Rh2Zn3Pt3 (space group C222) was studied in DFT-PBEsol, where its B0 equals 217 GPa.

C2Sc3Y3 (space group No. 12) (C2/m order with 61% unlike pairs) was studied in DFT-PBEsol, where its B0 equals 64 GPa.

Co3Nb2 (space group No. 139) was studied in PET-OMat-S (machine-learned potential), where its B0 equals 180 GPa.

Ba3Ga2O6 (space group No. 167) was studied in SevenNet-0+D3(BJ) (machine-learned potential), where its B0 equals 54 GPa.

CdHfN2 (space group No. 141) was studied in DFT-r2SCAN, where its B0 equals 193 GPa.

Within MACE-MPA-0+D3(BJ) (machine-learned potential), Cu2I4Mg (space group No. 121) is found to have a B0 of 22 GPa.

Within SevenNet-0 (machine-learned potential), Al6AsN4P (space group No. 156) (on the lattice of Ga6N4PAs) (remark: doubtful: it relaxed to a cell whose proportions differ from the given one's by over 8%) is found to have a B0 of 82 GPa.

Within vdW-DF2, CsCl-type plutonium monoselenide is found to have a B0 of 57 GPa. In the lab, PuSe (Fm-3m) shows a bulk modulus of 98 GPa (high-pressure experiment).

Within DFT-r2SCAN, SrNi2In2 (space group C2/m) is found to have a B0 of 61 GPa.

CoPt3 (space group I4/mmm) was studied in DFT-r2SCAN, where its B0 equals 243 GPa.

Within MACE-MPA-0 (machine-learned potential), Bi2ILaO4 (space group No. 123) is found to have a B0 of 66 GPa.

BeCd3SeTe3 (space group No. 156) was studied in PET-OMat-S (machine-learned potential), where its B0 equals 40 GPa.